VPd3Au2 in Cmmm (on the lattice of TiPd3Au2) was studied in DFT-r2SCAN (remark: without LO-TO splitting), where its ω_max(Γ) equals 204 cm^-1.

Within GFN1-xTB (tight binding), TlGa3Al2As6 in P3m1 (remark: without LO-TO splitting) is found to have an ω_max(Γ) of 338 cm^-1.

BaSrAuSb in F-43m was studied in DFT-PBEsol (remark: without LO-TO splitting), where its ω_max(Γ) equals 109 cm^-1.

Within DFT-PBEsol, Be3CdZn2Se6 in P3m1 (remark: without LO-TO splitting) is found to have an ω_max(Γ) of 544 cm^-1.

Within PET-MAD-S 1.6 (machine-learned potential), Al4NP2Sb in P-4m2 (remark: without LO-TO splitting) is found to have an ω_max(Γ) of 534 cm^-1.

Within DFT-r2SCAN, Ca4PbTe5 in I4/mmm (at 2 GPa) (remark: without LO-TO splitting) is found to have an ω_max(Γ) of 198 cm^-1.

ScZrTi2Sb2 in I4mm was studied in DFT-r2SCAN (remark: without LO-TO splitting), where its ω_max(Γ) equals 290 cm^-1.

RuAu5 in Cmmm was studied in DFT-PBEsol (remark: without LO-TO splitting), where its ω_max(Γ) equals 177 cm^-1.

Within PET-MAD-S 1.6 (machine-learned potential), GeTaSi2C3Sn in Cm (remark: without LO-TO splitting) is found to have an ω_max(Γ) of 760 cm^-1.

Al3InSe4 in Pm-3m (+1.6% uniaxial strain along [110]) was studied in PET-MAD-S 1.6 (machine-learned potential) (remark: without LO-TO splitting), where its ω_max(Γ) equals 193 cm^-1.

Within DFT-r2SCAN, B2NP in P-4m2 (-2% biaxial strain in the (001) plane) (remark: without LO-TO splitting) is found to have an ω_max(Γ) of 946 cm^-1.

CdY2Ag in P4/mmm (+2.4% biaxial strain in the (001) plane) was studied in DFT-HSE06 (remark: without LO-TO splitting), where its ω_max(Γ) equals 147 cm^-1.

Cd4SrO5 in I4/m was studied in PET-MAD-S 1.6 (machine-learned potential) (remark: without LO-TO splitting), where its ω_max(Γ) equals 439 cm^-1.

Cd6Te5Se in Cm was studied in DFT-r2SCAN (remark: without LO-TO splitting), where its ω_max(Γ) equals 173 cm^-1.

MgZn5Se4Te2 in P3m1 was studied in PET-OMat-S (machine-learned potential) (remark: without LO-TO splitting), where its ω_max(Γ) equals 278 cm^-1.

When InN (F-43m) is measured, the highest zone-centre phonon is 457 cm⁻¹ (film, Raman scattering). Within PET-OMAD-S (machine-learned potential), B1 InN (+1% uniaxial strain along [111], other dimensions held) (remark: without LO-TO splitting) is found to have an ω_max(Γ) of 284 cm^-1.

Within DFT-PBEsol, Sr2ZnSi3 in Cm (remark: without LO-TO splitting) is found to have an ω_max(Γ) of 330 cm^-1.

BaSrCa2O2S2 in P3m1 was studied in MACE-MPA-0 (machine-learned potential) (remark: without LO-TO splitting), where its ω_max(Γ) equals 525 cm^-1.

AuInTe4 in C2/m (-1.5% biaxial strain in the (001) plane) was studied in DFT-HSE06 (remark: without LO-TO splitting), where its ω_max(Γ) equals 182 cm^-1.

Within DFT-PBEsol, In3AlP3Sb in Pmm2 (+1% biaxial strain in the (100) plane) (remark: without LO-TO splitting) is found to have an ω_max(Γ) of 378 cm^-1.

Within DFT-r2SCAN, Rb2LiTcO4 in I-4 (remark: without LO-TO splitting) is found to have an ω_max(Γ) of 811 cm^-1.

Within DFT-PBEsol, CaMg5As4 in P-3m1 (-3% biaxial strain in the (10-10) plane) (remark: without LO-TO splitting) is found to have an ω_max(Γ) of 292 cm^-1.

CdZnSn2As4 in I-4 (at 1.5 GPa) was studied in DFT-PBEsol (remark: without LO-TO splitting), where its ω_max(Γ) equals 237 cm^-1.

Within DFT (LDA), Nb2CrMn in Fm-3m (remark: without LO-TO splitting) is found to have an ω_max(Γ) of 271 cm^-1.

ScInGaN3 in P3m1 (at 12 GPa) was studied in DFT-r2SCAN (remark: without LO-TO splitting), where its ω_max(Γ) equals 679 cm^-1.

Within HSEsol, In2Ga2AsSb3 in P-4m2 (on the lattice of In2Al2AsSb3) (remark: without LO-TO splitting) is found to have an ω_max(Γ) of 225 cm^-1.

GaAlS2Se in Cm (+1% biaxial strain in the (100) plane, other dimensions held) was studied in PET-OMAD-S (machine-learned potential) (remark: without LO-TO splitting), where its ω_max(Γ) equals 480 cm^-1.

BaSr3Hg4In4 in Pm (on the lattice of BaSr3Zn4In4) was studied in PET-OMat-S (machine-learned potential) (remark: without LO-TO splitting), where its ω_max(Γ) equals 148 cm^-1.

Experimentally, unstrained AgSO4 (beta, monoclinic CuSO4-related, P21/c) has a highest zone-centre phonon of 1184 cm⁻¹ (powder, Raman spectroscopy). Within PET-OMAD-S (machine-learned potential), AgSO4 in P-1 (-1.5% biaxial strain in the (010) plane) (remark: without LO-TO splitting) is found to have an ω_max(Γ) of 1067 cm^-1.

Experimentally, unstrained ZnO (P63mc) has a highest zone-centre phonon of 551.7 cm⁻¹ (single crystal, 10 K, inelastic neutron scattering). Within DFT-r2SCAN, ZnO (-1% uniaxial strain along [1-100]) (remark: without LO-TO splitting) is found to have an ω_max(Γ) of 547 cm^-1.

Sr3YO in Pm-3m was studied in SevenNet-l3i5 (machine-learned potential) (remark: without LO-TO splitting), where its ω_max(Γ) equals 132 cm^-1.

Within DFT-PBEsol, LiRhIn2 in Fm-3m (remark: without LO-TO splitting) is found to have an ω_max(Γ) of 341 cm^-1.